{"formula": "Ga8Se5S3", "sg": "P1", "case": "Br replacing S (site 2 of 3), 1 in 6", "xc": "vdW-DF-cx", "remark": "doubtful: the moment doesn't fit the electron count, so bands are partly filled on this k-mesh", "net μ_spin per cell [Bohr magnetons]": 0.574, "maximum site-projected spin moment [Bohr magnetons]": 0.093}
{"formula": "tetragonal silicon(IV) sulfide(110) surface", "case": "11.7 Å film", "xc": "GGA-PBE", "EA [eV]": 4.28}
{"formula": "CdZnS2", "sg": "P3m1", "case": "(11-20) surface, 6.0 Å film", "xc": "GGA-PBE", "EA [eV]": 3.89}
{"formula": "VSe", "sg": "P63/mmc", "case": "(10-10) surface, 6.3 Å film", "xc": "GGA-PBEsol", "density of states within about 0.2 eV of the Fermi energy [states/eV per atom]": 1.006}
{"formula": "Sb2Se2Te", "sg": "R3m", "case": "two-dimensional crystal, 2 layers", "xc": "HSE06@PBE", "computed electronic band gap [eV]": 0.56}
{"formula": "CuIr3", "sg": "Pm-3m", "xc": "GGA-PBEsol", "density of states within about 0.4 eV of the Fermi energy [states/eV per atom]": 1.366, "polycrystalline shear modulus in the Voigt-Reuss-Hill approximation [GPa]": 130.6, "E_VRH [GPa]": 345.2, "frequency of the highest optical mode at Γ in the computed cell [cm-1]": 212.5, "Drude plasma energy ħω_p averaged over directions [eV]": 6.504, "(ρλ)_avg over directions [10⁻¹⁶ Ω m²]": 5.072}
{"formula": "wurtzite GaSb", "sg": "P63mc", "case": "(10-10) surface, 3.8 Å film", "xc": "revPBE", "ionization potential (IP) [eV]": 4.71, "measured": "GaSb (F-43m): ionisation energy = 4.8 eV (photoemission threshold)"}
{"formula": "CoFe", "sg": "Cmmm", "xc": "GGA-PBEsol", "magnetic moment [μ_B/atom]": 2.19, "measured": "CoFe (phase not stated): saturation moment per atom = 2.4 μB (293 K)"}
{"formula": "elemental ruthenium", "case": "neutral vacancy, 36-atom cell", "xc": "GGA-PBEsol", "density of states within about 0.4 eV of the Fermi energy [states/eV per atom]": 0.832}
{"formula": "SnSeO4", "sg": "Pnma", "xc": "HSEsol", "computed largest spacing between adjacent energy levels near the Fermi level [eV]": 4.050, "computed HOMO-LUMO energy gap ΔEHL [eV]": 4.050}
{"formula": "BaSrTi2O6", "sg": "Fm-3m", "xc": "DFT-LDA", "average high-frequency dielectric constant": 6.570, "n∞ (orientational average)": 2.563, "ne − no": 0.000, "measured": "Ba0.5Sr0.5TiO3 (alloy, Pm-3m): electronic permittivity = 5.37 (298 K, square of refractive index, film deposited at 0% OMR, refractive index squared), refractive index = 1.97 (film, at 800 nm)"}
{"formula": "wurtzite boron nitride(10-10) surface", "case": "19.9 Å film", "xc": "GGA-PBE", "EA [eV]": 2.59, "measured": "BN (cubic, F-43m): electron affinity = -0.3 eV"}
{"formula": "HfSnS2Se2", "sg": "P3m1", "case": "vanadium replacing Sn, 1 in 4", "xc": "HSE", "remark": "doubtful", "net μ_spin per cell [Bohr magnetons]": 0.000, "maximum site-projected spin moment [Bohr magnetons]": 0.000}
{"formula": "TiNbCN", "sg": "I-4m2", "xc": "revPBE", "remark": "doubtful: it includes the strain energy of another functional's geometry", "formation energy referenced to the P4/mmm phases of TiNbN2 and TiNbC2 [meV per atom]": -35.31}
{"formula": "indium mononitride(11-20) surface", "case": "9.0 Å film", "xc": "HSE", "ionization potential (IP) [eV]": 5.98}
{"formula": "SnZnSe2", "sg": "R3m", "xc": "HSE06@PBE", "computed smallest direct gap [eV]": 0.701}
{"formula": "BaCdAlSi2", "sg": "P3m1", "case": "neutral Cd vacancy, 30-atom cell, from the pure elements", "xc": "GGA-PBE", "formation enthalpy [eV]": 0.18}
{"formula": "carborundum", "sg": "Cm", "case": "neutral C vacancy (next to 3 C), 30-atom cell", "xc": "GFN1-xTB (tight binding)", "density of states within about 0.4 eV of the Fermi energy [states/eV per atom]": 0.176}
{"formula": "silicon(IV) oxide", "case": "slab model of the (001) surface, about 9 Å thick, with Se for the outermost O", "xc": "PBE+D4", "ionization potential (IP) [eV]": 6.45}
{"formula": "η-AuSn4(001) surface", "sg": "Ccce", "case": "6.7 Å film", "xc": "GGA-PBE", "electron work function [eV]": 3.98}
{"formula": "T′-La2CuO4", "sg": "I4/mmm", "case": "(100) surface, 4.0 Å film", "xc": "GGA-PBEsol", "surface energy σ [J/m²]": 1.04}
{"formula": "GaAlSb2(11-20) surface", "sg": "R3m", "case": "8.7 Å film", "xc": "DFT-LDA", "EA [eV]": 4.22}
{"formula": "orthorhombic barium metatitanate", "case": "neutral H interstitial, 30-atom cell, from the pure elements", "xc": "GGA-PBEsol", "formation enthalpy [eV]": 0.93}
{"formula": "chalcopyrite zinc tin diarsenide", "xc": "GGA-PBEsol", "a-axis length [Å]": 5.845, "unit-cell edge length c [Å]": 11.75, "density ρ [g cm⁻³]": 5.527, "average distance from each atom to its closest neighbor [Å]": 2.495, "shortest interatomic distance d_min [Å]": 2.452, "measured": "a = 5.85, c = 11.7 Å, density = 5.53 g/cm³ (298 K, pycnometry)"}